First-principles data

[PBEsol] delafossite ScCuO2 (#166), P = 1.5 GPa (remark: without LO-TO splitting): top optical phonon = 701 cm⁻¹
[PBEsol] titanium monosilicide (TiSi) (#65), +3% (100) biaxial strain: lattice constant a = 3.514 Å, lattice constant b = 4.232 Å, lattice constant c = 3.904 Å, density = 4.345 g/cm³, mean distance to the nearest neighbour = 2.626 Å, shortest distance from Si to its first shell of neighbours = 2.626 Å [experiment: unstrained TiSi (Pnma): density 4.21 g/cm³ (X-ray)]
[HSE06@PBE] lonsdaleite (carbon): theoretical band gap = 4.3 eV [experiment: C (phase not stated): band gap 5.48 eV (extrapolated to 0 K)]
[HSE06@PBE] Sn2F3I (#63), uniaxial [100] strain of +0.5%: theoretical smallest direct gap = 3.213 eV
[PBEsol] L12 PtNi3 (#221), P = 2 GPa: net moment = 0.6 μB per atom [experiment: PtNi3 (Cu3Au type, Pm-3m) at ambient pressure: saturation moment per atom 0.415 μB (0 K, ordered state)]
[optB86b-vdW] silver indium oxide (AgInO2) (#123): mean Fermi velocity = 2.271 10⁵ m/s
[MEAM (force field)] Fe7Co (P2/m): lowest optical phonon at the zone centre (negative if imaginary) = 82.07 cm⁻¹
[PBE+D3] NaLaPI (P4/mmm): volume = 29 Å³ per atom
[PBE+D3(BJ)] Ga4TeSe2S (#160), +2.4% (0001) biaxial strain: strain normal to the (0001) plane = -1.737 %
[SCAN] YScGaN3 (#44): mean electron mass = 0.39 electron masses
[revPBE+D3(BJ)] zinc germanium nitride (ZnGeN2) (#156), (10-10) biaxial strain, ε∥ = +2.4%, ε⊥ = 0: mean in-plane stress, positive in tension = 7.831 GPa
[PBEsol] Ta2NbRu3 (#123), +2.25% [100]/[001] shear strain: density of states within about 0.2 eV of the Fermi level = 0.760 states/eV per atom, energy relative to the unstrained cell = 2.003 meV/atom, shear stress = 1.792 GPa
[CHGNet 0.3.0 (machine-learned potential)] ZrSi2O6 (#21), +3% (001) biaxial strain: energy relative to the unstrained cell = 7.143 meV/atom, mean in-plane stress, positive in tension = 2.226 GPa
[PW91] GeSi2 (#156), uniaxial [0001] strain of -3% (remark: without LO-TO splitting): top optical phonon = 491 cm⁻¹
[r2SCAN] MoTaS4 (#187) (remark: doubtful: it includes the strain energy of another functional's geometry): energy of formation = -1.1 eV per atom
[PBEsol] RuIrCo (#156), uniaxial [11-20] strain of +2%: density of states within about 0.4 eV of the Fermi level = 1.215 states/eV per atom, largest spin moment on one atom = 1.373 μB, energy relative to the unstrained cell = 7.888 meV/atom, uniaxial stress, positive in tension = 9.408 GPa
[MACE-MPA-0 (machine-learned potential)] CuGaOTe (P3m1), at 4.5 GPa: volume = 18 Å³ per atom
[PET-OMAD-S (machine-learned potential)] orthorhombic sodium hydroxide: volume = 10 Å³ per atom [experiment: NaOH (P21/m): volume 10.98 Å³/atom (diffraction)]
[LDA] SrCaPb2O6 (#123) (remark: doubtful): density of states within about 0.2 eV of the Fermi level = 0.098 states/eV per atom
[GFN1-xTB (tight binding)] SnSi7C4Ge4 (#156), P = 20 GPa: theoretical band gap = 0.0 eV
[RPBE] Sc3LaO6 (#146): energy of formation = -3.4 eV per atom
[LDA] La2CoSnO6 (#225), P = 2.5 GPa: density of states within about 0.2 eV of the Fermi level = 0.155 states/eV per atom, largest spin moment on one atom = 0.000 μB
[rev-vdW-DF2] SnMoSe4 (#156), P = 4 GPa: theoretical band gap = 0.0 eV
[PBEsol] titanium borate (TiBO3) (#167), fixed LuBO3 cell: density of states within about 0.2 eV of the Fermi level = 0.824 states/eV per atom, spin polarisation near the Fermi level = 100 %, largest spin moment on one atom = 0.841 μB